DFT results

Q: What does MACE-MPA-0 (machine-learned potential) give for LaScPd2 (P4/mmm)?
A: The mean atomic volume is 21.2 Å^3/atom.

Q: What does vdW-DF-C09 give for ordered Ba$_{0.5}$Ca$_{0.5}$AuAs$_{0.25}$P$_{0.75}$ (Cm) (remark: doubtful: it includes the strain energy of another functional's geometry)?
A: The ΔH$_{mix}$ relative to BaCaAu$_{2}$As$_{2}$ (P$\bar{3}$m1) and BaCaAu$_{2}$P$_{2}$ (P$\bar{3}$m1) is 1.848 meV per atom.

Task: estimate the SOGGA result for Pt2 Sn1 Y2 (Immm).
Answer: DOS within ~0.2 eV of E$_{F}$ 0.667 states/eV per atom, isotropically averaged Drude plasma energy 4.059 eV and ρ$_{0λ}$ averaged over transport directions 15.72 10⁻¹⁶ Ω m²

Q: What does optB88-vdW give for Ag1 Au1 Mg2 (P4/mmm)?
A: The computed band gap is 0.00 eV.

Q: What does SG4 give for Cd3 Ge3 S2 Se2 Te2 (Cm)?
A: The ΔH$_{f}$ is -0.28 eV atom⁻¹.

Q: What does HSEsol give for Hg1 Li2 Te2 (I4/mmm)?
A: The computed E$_{g}$^dir is 1.129 eV and the optical transition energy (median) is 4.896 eV.

Q: What does PBEsol+D3(BJ) give for Cd2 O1 S1 (P3m1)?
A: The mean atomic volume is 19.5 Å^3/atom.

Q: What does SevenNet-l3i5 (machine-learned potential) give for Br1 Na1 O2 Sr2 (R$\bar{3}$m) (remark: without LO-TO splitting)?
A: The top zone-centre optical mode is 452 cm⁻¹.

Q: What does r²SCAN+SOC give for Fe1 Pd1 Pt2 (P4/mmm)?
A: The DOS within ~0.4 eV of E$_{F}$ is 0.783 states/eV per atom, the maximum spin magnetic moment on a single atom is 3.501 μB and the largest absolute orbital contribution to an atom's magnetic moment is 0.072 μB.

Task: estimate the mBEEF result for Ni9Ga2Ge (P-3m1) (remark: doubtful: it includes the strain energy of another functional's geometry).
Answer: ΔH$_{f}$ -0.34 eV atom⁻¹

Q: What does SevenNet-0 (machine-learned potential) give for ordered W$_{0.6}$Mo$_{0.4}$C (P$\bar{6}$m2)?
A: The ΔH$_{f}$ is -0.09 eV atom⁻¹.

Task: estimate the DFT-LDA result for VFeCoGa (F-43m).
Answer: ΔH$_{f}$ -0.36 eV atom⁻¹

Task: estimate the r2SCAN meta-GGA result for C1 Si7 (I$\bar{4}$2m) (at a pressure of 10 GPa) (remark: without LO-TO splitting).
Answer: top zone-centre optical mode 768 cm⁻¹

Q: What does MS1 give for fluorite-type AuIn$_{2}$ (uniaxially strained by +1.6% along [111])?
A: The DOS within ~0.2 eV of E$_{F}$ is 0.328 states/eV per atom, the average Fermi velocity is 11.70 10⁵ m/s and the uniaxial stress (tension positive) is 0.561 GPa.

Q: What does rVV10 give for S2 Se4 Sn2 Zr1 (P3m1)?
A: The conduction-band effective mass is 0.47 m_0.

Q: What does r²SCAN+D3(BJ) give for Mg2 O1 S1 (Pmmn)?
A: The mean atomic volume is 13.5 Å^3/atom.

Q: What does GGA-PBEsol give for Zn6S5Te (Cm) (+2% uniaxial strain along [010])?
A: The strain energy per atom is 2.212 meV per atom and the uniaxial stress (tension positive) is 1.714 GPa.

Task: estimate the PET-OMat-S+D3(BJ) (machine-learned potential) result for Bi2 S2 Se1 (R$\bar{3}$m) (uniaxially strained by +1.6% along [1$\bar{1}$00]) (remark: without LO-TO splitting).
Answer: top zone-centre optical mode 253 cm⁻¹

Task: estimate the mBEEF result for Br1 Sb1 Sr2 (R$\bar{3}$m).
Answer: hole effective mass m$_{h}$* harmonically averaged over directions 0.659 m_0

Task: estimate the rMS-RPBEl result for Ba1 Cd1 Pt2 (R$\bar{3}$m).
Answer: ΔH$_{f}$ -0.51 eV atom⁻¹

Q: What does vdW-DF2 give for B1 Cu2 In1 S4 (I$\bar{4}$)?
A: The ΔH$_{mix}$ relative to CuInS$_{2}$ (I$\bar{4}$2d) and CuBS$_{2}$ (I$\bar{4}$2d) is 20.69 meV per atom.

Task: estimate the GGA-PBEsol result for H2 K1 P1 (Imm2) (remark: without LO-TO splitting).
Answer: top zone-centre optical mode 2252 cm⁻¹

Task: estimate the rVV10 result for As1 Br1 Ca3 Cl2 (P4/mmm).
Answer: bulk modulus K 40 GPa

Q: What does GGA-PBEsol give for CaPbO3 (C2/m)?
A: The hole effective mass m$_{h}$* harmonically averaged over directions is 2.315 m_0, the shear modulus (VRH average) is 26.25 GPa, the VRH Young's modulus is 72.16 GPa, the ν$_{H}$ is 0.375 and the isotropic aggregate V$_{P}$ is 4.502 km s⁻¹.

Q: What does r²SCAN+SOC give for ordered Hg$_{0.5}$Zn$_{0.5}$C$_{2}$N$_{2}$S$_{2}$ (I$\bar{4}$)?
A: The computed band gap is 2.91 eV.

Q: What does GGA-PBEsol give for Al1 B2 Ga2 P5 (Imm2) (remark: doubtful: the gap is so narrow that the bands may be inverted)?
A: The conduction-band effective mass is 0.32 m_0.

Q: What does HSE06 hybrid DFT give for Ag1 Se1 Tl1 (Pnma) ((010) biaxial strain, ε$_{∥}$ = -2.4%, ε$_{⊥}$ = 0)?
A: The avg. NN distance r$_{NN}$ is 2.834 Å, the shortest bond length from Ag to its first coordination sphere is 2.642 Å and the longest center-to-vertex distance in the Ag coordination polyhedron is 2.908 Å.

Q: What does PBEsol0 give for Ba1 Cd1 O2 (P3$_{1}$21) (at the lattice parameters of BaZnO$_{2}$)?
A: The computed E$_{g}$^dir is 4.100 eV.

Task: estimate the GGA-PBEsol result for ordered Na$_{0.5}$Li$_{0.5}$AuF$_{4}$ (C2/m) (under biaxial strain of +2.4% in the (001) plane).
Answer: strain energy per atom 3.108 meV per atom and mean in-plane stress σ$_{∥}$ (positive = tensile) 1.358 GPa

When ZnGeP2 (I-42d) is measured, the highest zone-centre phonon is 399 cm⁻¹ (optical phonon spectroscopy).
Q: What does GGA-PBEsol give for chalcopyrite ZnGeP2 (I-42d) (remark: without LO-TO splitting)?
A: The top zone-centre optical mode is 388 cm⁻¹.

Task: estimate the HISS result for Ag1 Au1 Sc1 (I4mm).
Answer: mean atomic volume 18.5 Å^3/atom

Q: What does rVV10 give for H2 In1 S2 Tl1 (P$\bar{1}$)?
A: The mean atomic volume is 23.5 Å^3/atom.